Computed values

1. Al₄Ta₁₁ (P4₂/mnm): r2SCAN density 13.42 g/cm³, energy above competing phases 43 meV/atom, cohesive energy 6.99 eV/atom, states at Fermi level 0.89 per eV per atom
2. Se₄Y₃ (Cmmm), spin-orbit: if heavy: phonons alone in r²SCAN, at 300 K phonon-limited resistivity at 300 K in r2SCAN, with any correction for spin-orbit coupling 29.55 μΩ cm, mean free path of electrons at 300 K in r2SCAN, with any correction for spin-orbit coupling 10.0 nm
3. ZnSe2O5 (Pbcn), (001) surface: r²SCAN+rVV10 ionization energy 6.30 eV
4. IrO₆SbTi (P4₂nm), temperature: 300: r2SCAN lattice thermal conductivity along c at 300 K by the Boltzmann equation in r2SCAN 17.32 W/(m K)
5. AlO₄Re (Cmmm): r²SCAN, from the optical spectrum plasma energy of the free electrons 1.05 eV
6. Cd₃MgSe₄ (P-43m): derived from AMSET without the carriers' screening of phonons (r²SCAN's bands fitted to HSE06's, with spin-orbit coupling), and from the phonons' Boltzmann equation (r²SCAN+rVV10) peak figure of merit with holes at 600 K for the lattice scaled from 300 K 0.21
7. CuKO₂ (Cmcm), temperature: 300: Boltzmann equation in PET-MAD, on a structure that the potential relaxed and DFT didn't share of the lattice thermal conductivity that is tunnelling between modes at 300 K by the Boltzmann equation in a learned potential 7.00 %, share of the heat-carrying phonons' scattering that is by four-phonon collisions at 300 K by the Boltzmann equation in a learned potential 21.0 %, free path beyond which half of the heat is carried at 300 K by the Boltzmann equation in a learned potential 5.3 nm, lattice thermal conductivity along a at 300 K by the Boltzmann equation in a learned potential 1.07 W/(m K), lattice thermal conductivity along b at 300 K by the Boltzmann equation in a learned potential 1.75 W/(m K), lattice thermal conductivity along c at 300 K by the Boltzmann equation in a learned potential 9.31 W/(m K)
8. Hg₃S₄Tl₂ (C2/c): r²SCAN+rVV10 net moment 0.00 μB/atom
9. Ti2NbTe6 (P-31m), (0001) surface: r²SCAN+rVV10 work function 4.89 eV
10. LaSeS (P21/c): r2SCAN shear modulus 40 GPa, Young's modulus 101 GPa
11. BSc₃Sn (Pm-3m): r2SCAN volume 20.1 Å³/atom; vs expt.: volume = 19.10 Å³/atom (diffraction)
12. BaYSbS4 (Pnma): HSEsol net moment 0.00 μB/atom